DFT results

orthorhombic Ca2CdGe [Fmmm] was studied in vdW-DF-cx (remark: doubtful: it includes the strain energy of another functional's geometry), where its heat of formation equals -0.5 eV atom⁻¹.
Within DFT (PBEsol), tetragonal Ca2TiSnO6 [P4/mmm] is found to have an atomic volume of 12 A^3/atom.
hexagonal CaFCl [P63/mmc] (-0.75% [1-100] uniaxial strain) was studied in PET-OMAD-S (machine-learned potential), where its atomic volume equals 18 A^3/atom. Experiment gives unstrained CaFCl (P4/nmm) a volume of 17.23 Å³/atom (diffraction).
Within DFT (PBE), WHf3Se5Te3 [P3m1] (on the lattice of WMo3Se5Te3) is found to have a density of states within about 0.4 eV of the Fermi energy of 0.425 states/eV per atom.